monoclinic O8 Pb3 Sb2 (space group No. 12), biaxial ε∥ = +1.5%, (001) plane | HSE06 | computed band gap 3.0 eV
tetragonal Ir1 Li4 O4 (space group No. 87) | HISS (remark: not the ground state) | volume 10 Å³/atom
orthorhombic B1 Mo1 V1 (space group No. 63) | BEEF-vdW (remark: doubtful: it includes the strain energy of another functional's geometry) | energy of formation -0.5 eV/atom
trigonal Cu2 Ni1 (space group No. 164) | vdW-DF2 | computed band gap 0.0 eV
cubic Au2 Ge1 (space group No. 225), at the lattice parameters of Au2Si | PBEsol | density of states within about 0.2 eV of the Fermi level 0.365 states/eV per atom | mean Fermi velocity 11.24 10⁵ m/s | shear modulus (Hill average) 20.66 GPa | Young's modulus (Hill average) 59.56 GPa | elastic constant C11 193.0 GPa | elastic constant C12 157.5 GPa
hexagonal Se4 Te2 Ti3 (space group No. 187), at the lattice parameters of Mo3Se4Te2 | HSEsol | computed band gap 0.0 eV
tetragonal Al2 Ni1 (space group No. 141) | PBEsol | density of states within about 0.2 eV of the Fermi level 0.409 states/eV per atom
La3B2C2N2 (space group C2/m) | LDA | density of states within about 0.2 eV of the Fermi level 0.228 states/eV per atom
tetragonal Cu2 Dy1 Si2 (space group No. 139), -1% uniaxial deformation along [001] | PBEsol | lattice constant a 3.938 Å | lattice constant c 9.834 Å | density 7.530 g/cm³ | mean distance to the nearest neighbour 2.477 Å | shortest distance from Cu to its first shell of neighbours 2.357 Å | longest distance from Cu to its first shell of neighbours 2.357 Å; vs measured: unstrained Cu2 Dy1 Si2 (ThCr2Si2 type, I4/mmm): a = 3.965, c = 9.962 Å (powder, 300 K, X-ray diffraction)
perovskite KMgF3 (space group No. 221) | AM05 | volume 13 Å³/atom; vs measured: volume 12.70 Å³/atom (diffraction)
Cr4BC (space group P4/mbm) | vdW-DF2 | density of states within about 0.4 eV of the Fermi level 0.852 states/eV per atom
orthorhombic As3 Ga2 In3 P2 (space group No. 44), biaxial ε∥ = -1.2%, (010) plane | HSE06 | lattice constant a 4.072 Å | lattice constant b 4.177 Å | lattice constant c 29.02 Å | density 5.186 g/cm³ | mean distance to the nearest neighbour 2.495 Å | shortest distance from P to its first shell of neighbours 2.405 Å
monoclinic Co2 Cu8 Pt1 (space group No. 12) | r2SCAN | density 10.41 g/cm³ | mean distance to the nearest neighbour 2.486 Å | lattice constant a 13.11 Å | lattice constant b 3.708 Å | lattice constant c 5.522 Å | β of the conventional cell 102.5 °
hexagonal O1 Ti1 (space group No. 189), (0001)-plane biaxial strain: +1.5%, cell clamped out of plane | LDA (remark: doubtful: the average over energy may be far from the value at the Fermi level itself, and can even change the other way) | density of states within about 0.2 eV of the Fermi level 0.175 states/eV per atom
orthorhombic Ir2 Nb1 Ru1 (space group No. 63) | PBEsol | energy of formation -0.5 eV/atom
monoclinic Si4 Ti1 W1 Zr2 (space group No. 6), (001)-plane biaxial strain: +2.25%, cell clamped out of plane | r2SCAN | mean distance to the nearest neighbour 2.573 Å | shortest distance from W to its first shell of neighbours 2.617 Å | longest distance from W to its first shell of neighbours 2.867 Å
MnAsS4 (space group C2/m), spins parallel | rev-vdW-DF2 | net moment 0.3 μB/atom
cubic F6 Hf1 Ta1 (space group No. 225) | WC (remark: doubtful: the cell is unstable against strain in DFT) | elastic constant C11 305.7 GPa | elastic constant C12 19.47 GPa | elastic constant C44 -8.27 GPa
CsKIn2F6 (space group R3), +0.8% biaxial strain in the (10-10) plane | PBEsol (remark: doubtful) | hole mass (harmonic mean over directions) 1.613 m_e
PbSn2S3 (space group P-3m1) | r2SCAN (remark: without LO-TO splitting) | top optical phonon 235 cm-1
36H-SiC, [0001] axis strained by +4.5%, remaining dimensions unchanged | HSE06 | computed smallest direct gap 3.906 eV | energy relative to the unstrained cell 35.03 meV/atom | uniaxial stress, positive in tension 23.32 GPa; vs measured: unstrained SiC (3C, F-43m): smallest direct gap 6.0 eV (298 K)
NiAs-type PtSn (space group No. 194), applied [11-20]–[1-100] shear of +3.6% | SCAN | density of states within about 0.2 eV of the Fermi level 0.344 states/eV per atom | mean Fermi velocity 10.31 10⁵ m/s
orthorhombic La2 P1 Pt8 (space group No. 38), +0.8% uniaxial deformation along [100] | PET-OMAD-S (machine-learned potential) | volume 18 Å³/atom
monoclinic Cd1 Hg1 Se4 Sn2 (space group No. 10), at the lattice parameters of MgSn2HgSe4 | PBEsol | mean distance to the nearest neighbour 2.854 Å | mean distance from the Cd site to its 6 nearest neighbours 2.825 Å
RuRh4Ni (space group Amm2) | SevenNet-l3i5 (machine-learned potential) | energy of formation 0.0 eV/atom
cubic Ag2 B1 Pd6 (space group No. 225) | mBEEF | density of states within about 0.2 eV of the Fermi level 0.383 states/eV per atom
Cu2SnS3 (space group P-3m1) | WC | density of states within about 0.2 eV of the Fermi level 0.561 states/eV per atom
face-centered cubic Ar, P = 1.5 GPa | vdW-DF3-opt1 | mean electron mass 0.49 m_e; vs measured: Ar (solid, Fm-3m) at ambient pressure: electron mass 0.5 m_e (from Wannier series of Xe impurity, impurity exciton spectra)
rhombohedral Al1 K1 O6 Pb1 Sn1 (space group No. 146) | mBEEF | mean electron mass 0.27 m_e
monoclinic Cu2 Mg1 S3 Se1 Sn1 (space group No. 9), at the lattice parameters of Cu2CdSnS3Se | r2SCAN | density of states within about 0.4 eV of the Fermi level 0.341 states/eV per atom
cubic F6 Ga1 K2 Li1 (space group No. 225) | DD-r2SCANH | computed band gap 12.7 eV
hexagonal Mn1 Mo1 P2 (space group No. 194) | PBEsol | density of states within about 0.2 eV of the Fermi level 0.492 states/eV per atom | shear modulus (Hill average) 131.7 GPa | Young's modulus (Hill average) 325.6 GPa | elastic constant C11 316.2 GPa | elastic constant C12 114.7 GPa | elastic constant C13 154.7 GPa